{"compound": "trigonal TiO₂", "space_group": "P3₁21, #152", "method": "DFT (PBEsol)", "remark": "without LO-TO splitting", "highest Γ-point phonon frequency [cm^-1]": 975, "experiment": "TiO2 (rutile, P42/mnm): highest zone-centre phonon 826 cm⁻¹ (Raman-active B2g mode)"}
{"compound": "wurtzite GaP", "system": "+1.6% uniaxial deformation along [11-20]", "method": "PBE0@PBE", "theoretical bandgap [eV]": 2.59, "experiment": "GaP (P63mc): band gap 2.19 eV (nanostructure, film, 10 K, photoluminescence excitation)"}
{"compound": "trigonal TaMoS₃Se", "space_group": "P3m1, #156", "method": "r2SCAN+rVV10", "density of states N(E) averaged over approximately EF ± 0.2 eV [states/eV per atom]": 0.407}
{"compound": "SrGe6N8", "space_group": "Imm2", "system": "on the lattice of SrSi6N8", "method": "r2SCAN meta-GGA", "effective mass of electrons [m_0]": 1.10}